First-principles data

When 2H-SiC (P63mc) (started as wurtzite) is calculated with r2SCAN, the static dielectric constant κ is 10.0. In the lab, SiC (phase not stated) shows a static permittivity of 10 (labelled high frequency).

When cubic Na3SbSe4 (I-43m) is calculated with PBEsol (remark: doubtful), the static dielectric constant κ is 15.1.

We ran PBEsol on ordered Sc₀.₆In₀.₄N (No. 71) (remark: doubtful) and found that its static dielectric constant κ is 46.6.

We ran PBEsol on Na₂BaSiSe₄ (No. 121) and found that its static dielectric constant κ is 11.4.

We ran PBEsol on C₄H₁₂I₄N₂ (No. 2) (at 4 GPa) and found that its static dielectric constant κ is 9.6.

When Ba₂CaSe₂F₂ (No. 115) is calculated with PBEsol, the static dielectric constant κ is 10.6.

We ran PBEsol on MgSc₂S₄ (No. 227) (uniaxial strain ε = +3% along [001]) and found that its static dielectric constant κ is 15.9.

When ordered Ga₀.₅Al₀.₅P (No. 156) (+2% biaxial (0001) strain at constant perpendicular cell length) is calculated with PBEsol (remark: doubtful), the static dielectric constant κ is 12.0.

We ran r2SCAN+D3(BJ) on Cs2UO4 (I4/mmm) and found that its static dielectric constant κ is 11.7.

When GaAl3P4 (Pmm2) (+0.75% biaxial strain in the (100) plane) is calculated with PBEsol, the static dielectric constant κ is 11.2.

We ran PBEsol on CdSeO₄ (No. 31) and found that its static dielectric constant κ is 8.7.

When Ca₂AuO₂Cl (No. 166) is calculated with PBEsol, the static dielectric constant κ is 9.1.

When Mg2SnSiN4 (I-4) is calculated with PBEsol, the static dielectric constant κ is 9.4.

We ran PBEsol on LiZn2GaO4 (I-42m) and found that its static dielectric constant κ is 8.2.

We ran PBEsol on Fr3CuAg2P2 (C2/m) (remark: doubtful) and found that its static dielectric constant κ is 13.7.

When 2H-CuGaO₂ (uniaxial strain ε = +2% along [0001]) is calculated with PBEsol, the static dielectric constant κ is 10.8.

We ran PBEsol on ordered Mg₀.₂₅Zn₀.₇₅O (No. 6) (uniaxial strain ε = -0.75% along [001]) (remark: doubtful) and found that its static dielectric constant κ is 8.7.

We ran PBEsol on BaSiV₂O₈ (No. 164) and found that its static dielectric constant κ is 11.5.

When rutile-type ZrO2 (P42/mnm) is calculated with PBEsol, the static dielectric constant κ is 35.5. In the lab, ZrO2 (phase not stated) shows a static permittivity of 25 (approximate value).

We ran PBEsol on Ba₂AuO₂I (No. 166) and found that its static dielectric constant κ is 9.1.

When Li₂ZnTi₃O₈ (No. 198) ((001) plane strained biaxially by +1.6%) is calculated with PBEsol, the static dielectric constant κ is 33.3. As measured, unstrained Li2ZnTi3O8 (P4332) has a static permittivity of 26.68 (ceramic, microwave frequency, molten-salt powder, sintered at 975 C).

When C₆H₂₈N₆S₆Ge₂ (No. 2) is calculated with PBEsol, the static dielectric constant κ is 5.9.

When K₂UO₄ (No. 139) (+3% biaxial (100) strain at constant perpendicular cell length) is calculated with r2SCAN, the static dielectric constant κ is 14.2.

When MgY2HfO6 (R-3) is calculated with PBEsol, the static dielectric constant κ is 18.1.

When K₄HClBr₂ (No. 10) is calculated with PBEsol, the static dielectric constant κ is 7.0.

We ran PBEsol on LiBiO₃ (No. 161) (remark: doubtful) and found that its static dielectric constant κ is 18.1.

We ran PBEsol on Sc₅AgS₈ (No. 216) (remark: doubtful) and found that its static dielectric constant κ is 15.5.

When Sc₂O₃ (No. 167) is calculated with PBEsol, the static dielectric constant κ is 20.4. As measured, Sc2O3 (phase not stated) has a static permittivity of 14 (single crystal, 298 K, 50 Hz to 50 kHz).

We ran PBEsol on Ba2Si3O8 (P21) (-1.5% biaxial strain in the (001) plane) (remark: doubtful: the cell isn't fully relaxed) and found that its static dielectric constant κ is 8.6. In the lab, unstrained Ba2Si3O8 (P21/c) shows a static permittivity of 8.2 (polycrystal, 98.6% dense, Hakki-Coleman resonator).

When vacancy-ordered double perovskite Cs2SnBr6 (Fm-3m) is calculated with PBEsol (remark: doubtful), the static dielectric constant κ is 6.8.

When TiSiC₂ (No. 186) is calculated with PBEsol (remark: doubtful), the static dielectric constant κ is 24.4.

When PbB₂HfO₆ (No. 148) is calculated with PBEsol, the static dielectric constant κ is 20.6.